DFT results

With MACE-MPA-0 (machine-learned potential), we obtain for rhombohedral molybdenum nickel silicide MoNiSi4 (#166) (remark: doubtful: it relaxed to a cell whose proportions differ from the given one's by over 8%) a volume of 14.2 A^3/atom.
Calculations on cubic FePd intermetallic (#221) (at a pressure of 1.5 GPa) with DFT-r2SCAN (remark: not the ground state) yield a magnetization M of 1.75 μB/atom. In experiments on Fe0.5Pd0.5 (alloy, Fm-3m) at ambient pressure, the saturation moment per atom is 1.604 μB.
With DFT-HSE06, we obtain for CaScBiTe2Se2 (P2/m) a computed band gap of 1.25 eV.
With r²SCAN+rVV10, we obtain for hexagonal B2 N1 Sb1 (#187) a volume of 15.7 A^3/atom.
Calculations on a nanosheet of S1 Se1 Zr1 with HSE06@PBE yield a computed Eg^dir of 2.310 eV.
Calculations on triclinic Fe1 Ge2 O7 Rb4 (#2) with PBE+U yield a volume of 21.1 A^3/atom.
Calculations on trigonal molybdenum cobalt nickel silicide Mo2Co2NiSi4 (#156) (biaxial ε∥ = +1.5%, (0001) plane) with PET-MAD-S 1.6 (machine-learned potential) yield a strain energy Es of 6.392 meV per atom and a mean in-plane stress σ∥ (positive = tensile) of 4.945 GPa.
Calculations on O3-NaCoO2 (#166) (uniaxially strained by -1.5% along [0001]) with DFT-PBEsol yield a minimum optical phonon frequency ω_min at the Γ point (imaginary modes negative) of 207.3 cm-1.
With revPBE, we obtain for 3C-SiC (F-43m) (+1.5% biaxial strain in the (001) plane) an electron effective mass m* of 0.30 m_0. Experiment gives unstrained SiC (zincblende, F-43m) an electron mass of 0.31 m_e.
With DFT-r2SCAN, we obtain for tetragonal silver yttrium indium selenide Ag2YInSe4 (#82) an E_form of -0.88 eV/atom.
With DFT-PBE, we obtain for orthorhombic barium lead titanium oxide BaPbTi2O6 (#25) (biaxial ε∥ = -1.5%, (100) plane) (remark: doubtful) an electron effective mass m* of 0.83 m_0.
Calculations on monoclinic ordered Zr0.5Ti0.5O2 (#12) (uniaxially strained by +0.8% along [010]) with DFT-PBEsol yield a lattice constant a of 12.67 Å, a lattice parameter b of 3.898 Å, a c of 6.760 Å, a crystal density of 4.223 g cm⁻³, a mean distance to the closest neighbouring atom of 1.911 Å and a shortest bond length from O to its first coordination sphere of 1.758 Å. As measured, unstrained Zr0.5Ti0.5O2 (orthorhombic, Pbcn) has a density of 5.15 g/cm³ (theoretical density from unit cell).
With DFT-PBE, we obtain for MnTe (P63/mmc) (+1% biaxial strain in the (11-20) plane) a magnetization M of 0.00 μB/atom.
With PBE+U, we obtain for Au4OS (P-43m) a harmonic average of the effective mass of holes over crystal directions of 0.380 m_0.
Calculations on tetragonal cesium rubidium iodide Cs2RbI3 (#139) with DFT-PBEsol yield an E_form of -1.68 eV/atom.
Calculations on a nanosheet of ordered Mg0.5Zn0.5Cl2 with DFT-PBE yield an E_form of -1.56 eV/atom.
Calculations on InB3N3As (Pmm2) with PBE+D3(BJ) (remark: doubtful) yield a harmonic average of the effective mass of holes over crystal directions of 0.503 m_0.
With LAK, we obtain for PdPtNi6 (P4/mmm) a magnetization M of 0.73 μB/atom.
With DFT-PBE, we obtain for trigonal C6 Si5 Sn1 (#156) a harmonic average of the effective mass of holes over crystal directions of 0.617 m_0.
Calculations on tetragonal ordered Sn0.25Si0.25Ge0.5 (#115) with DFT-PBEsol yield a volume of 24.7 A^3/atom.
With rigid-ion Morse (force field), we obtain for orthorhombic scandium zirconium oxide Sc2ZrO5 (#36) a minimum optical phonon frequency ω_min at the Γ point (imaginary modes negative) of 116.3 cm-1.
Calculations on tetragonal hafnium niobium carbide HfNbC2 (#123) with DFT-r2SCAN yield an E_form of -0.95 eV/atom.
Calculations on orthorhombic ordered AlP0.25As0.75 (#25) (using the Ga4PAs3 cell parameters) with PBE0 yield a computed band gap of 2.64 eV.
Calculations on cubic ordered Sn0.125Si0.875 (#215) with DFT-r2SCAN yield a bulk elastic modulus of 87 GPa.